First-principles data

compound & space group & case & experiment & functional & remark & result \\
\hline
Al3InP2Sb2 & Cm & (010) surface, 10.6 Å film & - & GGA-PBEsol & doubtful: it includes the strain energy of another functional's geometry & E_surf 0.69 J/m^2 \\
tetragonal intermetallic Th₃Al₂ & P4/mbm & Y(Th) (14-fold site), 1 of 18 replaced & - & r2SCAN meta-GGA & doubtful: the cells may differ in a second way, such as a distortion that only some of them made, so their differences needn't come from the stated change & a-axis length 8.035 Å; c 4.344 Å; ⟨d⟩ from the doped site to its 14 NNs 3.670 Å; relative change in mean atomic volume 1.747 % \\
(10-10)-oriented trigonal GaAl₂B₃N₃P₃ surface & P31m & 14.3 Å thick & - & PBE0@PBE & - & ionization energy 5.71 eV \\
Al2TaNbO8 & Pnc2 & neutral Al vacancy (site 2 of 2), 48-atom cell & - & r2SCAN meta-GGA & doubtful & total spin magnetic moment of the cell 3 Bohr magnetons \\
orthorhombic WMoO₆ (tungsten molybdenum oxide) & Amm2 & nanosheet, 2-layer & - & GGA-PBE & doubtful & workfunction 7.90 eV \\
monoclinic Sn₃GeO₈ & C2/m & Sb(Sn) (site 1 of 2), 1 of 12 replaced & - & GGA-PBEsol & - & substitution energy 1.28 eV \\
tetragonal KAgTe (potassium silver telluride) & P4/nmm & V(Ag)⁰, vs. pure elements, 24 atoms/cell & - & r2SCAN meta-GGA & doubtful: it includes the strain energy of another functional's geometry & energy of formation 0.54 eV \\
orthorhombic intermetallic RuCuAl & Fmmm & Ru(Cu)⁰, calculated in a cell of 24 atoms & - & GGA-PBEsol & - & mean outward relaxation of the nearest neighbours around the defect 0.011 Å; displacement d_max of the most displaced host atom 0.058 Å \\
monoclinic chromium(III) chloride & - & nanosheet, 1 layer thick & - & vdW-DF & - & energy of cleavage 0.30 J/m^2 \\
monoclinic Ni₄GeSi₃ & Pm & - & - & DFT-LDA & - & a-axis length 5.103 Å; cell length b 3.356 Å; c 5.522 Å \\
monoclinic Mg₄SSeTe₂ & Pm & - & - & PET-OMat-S (machine-learned potential) & - & ΔEf -1.09 eV/atom \\
monoclinic GeSi₂N₄ & Pm & V(Si)⁰ (site 4 of 4), vs. pure elements, 28 atoms/cell & - & PET-OMat-S+D3(BJ) (machine-learned potential) & - & energy of formation 11.40 eV \\
Sr3MgIrO6 & R-3c & - & - & MACE-MPA-0 (machine-learned potential) & - & ΔEf -2.41 eV/atom \\
(11-20)-oriented delafossite CoPdO₂ surface & - & 7.0 Å thick & CoPdO2 (R-3m): work function 7.8 eV (single crystal, (0001) face, scanning tunnelling microscopy) & GGA-PBEsol & - & workfunction 4.67 eV \\
YLuCl₆ (yttrium lutetium chloride) & - & S(Cl) in a sheet, 1 of 24 replaced & - & RPBE & - & total spin magnetic moment of the cell 1 Bohr magnetons; highest spin magnetic moment among all atomic sites 0.902 Bohr magnetons \\
cubic intermetallic Sc₂ZnAl & Fm-3m & - & - & AM05 & - & average DOS within approximately ±0.4 eV of the Fermi level 0.621 states/eV per atom \\
NiAgIn4 & I422 & - & - & GGA-PBE & - & ΔEf -0.04 eV/atom \\
MgZnSe₂ (magnesium zinc selenide) & - & (11-20)-cut slab, slab thickness ca. 8 Å, Miller indices {110} referred to the underlying cubic lattice & - & PBE+D3 & - & E_vac − E_CBM 3.71 eV \\
monoclinic SnSiO₄ & P2₁ & - & - & RPBE & - & calculated widest gap in the density of states around EF 2.621 eV; calculated energy of the lowest unoccupied state relative to the highest occupied state 2.621 eV \\
orthorhombic WMoN₂ (tungsten molybdenum nitride) & Pnnm & (100) facet, 9.8 Å thick & - & DFT-LDA & - & average nearest-neighbour interatomic distance 2.098 Å; slab thickness between the outermost nuclei 8.549 Å; minimum nearest-neighbour distance 2.061 Å \\
Hg4ZnTe5 & R3m & (11-20) surface, 4.5 Å film & - & DFT-LDA & - & E_vac − E_CBM 3.70 eV \\
orthorhombic SnHfO₄ (tin hafnium oxide) & Cmmm & (100) facet, 13.5 Å thick & - & GGA-PBEsol & - & ionization energy 7.52 eV \\
monoclinic AlGaIn₂P₂As₂ & Pm & - & - & PBE0@PBE & - & calculated electronic band gap 1.81 eV \\
L12 Ag₃Mg & - & - & a = 4.109 Å (diffraction) & GGA-PBEsol & - & a-axis length 4.079 Å; ρ 8.511 g/cc; average nearest-neighbour interatomic distance 2.884 Å; minimum nearest-neighbour distance 2.884 Å \\
trigonal InGaN₂ (indium gallium nitride) & P3m1 & B(Ga), 1 of 9 replaced & - & AM05 & doubtful: it includes the strain energy of another functional's geometry & substitution energy 1.03 eV \\
Y2BiO2 & I4/mmm & (100) surface, 5.8 Å film & - & r2SCAN meta-GGA & - & workfunction 3.10 eV \\
Hf₆Te₅SeS₆ & - & nanosheet & - & GGA-PBE & doubtful: it includes the strain energy of another functional's geometry & mixing energy relative to isostructural HfSeS and HfTeS sheets 0.481 meV per atom \\
tetradymite-type Sb₂SeTe₂ & R-3m & nanosheet, 3-layer & bulk Sb2SeTe2 (R-3m): band gap 0.34 eV (296 K, optical transmission) & HSE06 hybrid DFT & - & calculated electronic band gap 0.43 eV \\
monoclinic AlIn₂PAs₂ & Cm & V(As)⁰ (next to 1 Al and 3 In), vs. pure elements, 36 atoms/cell & - & MACE-MPA-0 (machine-learned potential) & - & energy of formation 2.34 eV \\
tetragonal WGeSi & P4/mmm & Al(Ge), 1 of 8 replaced & - & GGA-PBEsol & - & average DOS within approximately ±0.4 eV of the Fermi level 0.211 states/eV per atom \\
(11-20)-oriented trigonal CSi₃ surface & P3m1 & 10.1 Å thick & - & r2SCAN meta-GGA & - & workfunction 4.67 eV \\
HfTi3N2 & Pmn21 & - & - & GGA-PBEsol & - & ΔEf -1.45 eV/atom \\